HfN [P63/mmc], started as P63/mmc
functional: revTPSS
volume: 11.5 Å³ per atom
experiment: HfN (Fm-3m): volume = 11.53 Å³/atom (diffraction)

Rb2MgIBr3 [Immm], P = 3 GPa
functional: HSE06 hybrid DFT
volume: 33.3 Å³ per atom

C2N2S2Se [Pnma], P = 1 GPa
functional: r2SCAN+D3(BJ)
volume: 18.0 Å³ per atom
experiment: C2N2S2Se (Pnma) at ambient pressure: volume = 20.39 Å³/atom (diffraction)

Cs4AuH3 [Fmmm], Fmm2 order
functional: DFT (PBEsol)
volume: 34.7 Å³ per atom

Pb3Bi4 [P-43m], P = 2 GPa
functional: DFT (PBEsol)
volume: 35.8 Å³ per atom

Mn4SSe2Te [Pmm2], P = 2 GPa
functional: SevenNet-l3i5 (machine-learned potential)
volume: 25.5 Å³ per atom

CaB4O7 [Cmcm]
functional: r2SCAN meta-GGA
volume: 8.3 Å³ per atom

HfSnTe4 [P-3m1]
functional: rev-vdW-DF2
volume: 30.9 Å³ per atom

C6H3F3 [C2/c], P = 3 GPa
functional: r2SCAN+D3(BJ)
volume: 9.1 Å³ per atom
experiment: C6H3F3 (C2/c) at ambient pressure: volume = 11.65 Å³/atom (233 K, diffraction)

MgZnSeTe [Pmm2]
functional: SevenNet-l3i5 (machine-learned potential)
volume: 28.6 Å³ per atom

BaAg2SiO3Se [Cmm2], +1% (100) biaxial strain
functional: DFT (PBEsol)
volume: 17.7 Å³ per atom

Cd5SSeTe3 [R3m], R3m site ordering, fraction of unlike pairs = 7%
functional: Stillinger-Weber (force field)
volume: 30.7 Å³ per atom

Rb2ZrI3Br3 [R-3m]
functional: DFT (PBEsol)
volume: 38.1 Å³ per atom

SiO2 [Ia-3d], +0.75% biaxial strain in the (111) plane
functional: BKS (force field)
volume: 17.8 Å³ per atom
experiment: unstrained SiO2 (P3221): volume = 12.55 Å³/atom (diffraction)

Sc2AgZn [Pmma], +1.5% biaxial strain in the (001) plane
functional: DFT (PBEsol)
volume: 19.0 Å³ per atom

Al7P4Sb3 [R3], -2% (11-20) biaxial strain
functional: HSE06 hybrid DFT
volume: 23.2 Å³ per atom

Zn7CuO8 [P4/mmm]
functional: DFT (PBEsol)
volume: 9.6 Å³ per atom

Ta3W3Mo2 [Cmm2]
functional: EAM (force field)
volume: 16.5 Å³ per atom

In2Cu2Hf2Se5S [Pm], +1.5% uniaxial strain along [100]
functional: MACE-MPA-0 (machine-learned potential)
volume: 24.7 Å³ per atom

Zr4NbCN4 [R3m]
functional: DFT (PBEsol)
volume: 11.7 Å³ per atom

RbLiAg2Te2 [P-3m1]
functional: r2SCAN meta-GGA
volume: 28.1 Å³ per atom

As2Te3 [R-3c]
functional: r2SCAN meta-GGA
volume: 30.5 Å³ per atom
experiment: As2Te3 (C2/m): volume = 28.45 Å³/atom (diffraction)

BaScB2O6 [R-3]
functional: OFR2
volume: 12.9 Å³ per atom

NbTiPt6 [P4/mmm]
functional: r2SCAN meta-GGA
volume: 15.4 Å³ per atom

GaSCl [Amm2], +1.5% biaxial strain in the (001) plane
functional: DFT-LDA
remark: doubtful: it relaxed to a cell whose proportions differ from the given one's by over 8%
volume: 23.8 Å³ per atom

C54 RuAl2, +2% (001) biaxial strain
functional: optB86b-vdW
volume: 14.3 Å³ per atom

Fe2PtNi3 [P4/mmm], -1.6% biaxial strain in the (001) plane
functional: DFT (PBEsol)
volume: 11.4 Å³ per atom

CaInPb [P63/mmc], P = 2 GPa
functional: HSE06 hybrid DFT
volume: 27.4 Å³ per atom

NpAsTe [P4/nmm], ε_[001] = +2%, uniaxial
functional: CHGNet 0.3.0 (machine-learned potential)
volume: 24.9 Å³ per atom

HgBr3 [C2]
functional: r2SCAN meta-GGA
remark: doubtful: it relaxed to a cell whose proportions differ from the given one's by over 8%
volume: 35.0 Å³ per atom

NaInGeS4 [I-4]
functional: WC
volume: 26.3 Å³ per atom

2H β-GaSe, ε_[11-20] = +1%, uniaxial
functional: HSE06+D3
volume: 25.2 Å³ per atom
experiment: unstrained GaSe (P63/mmc): volume = 24.13 Å³/atom (diffraction)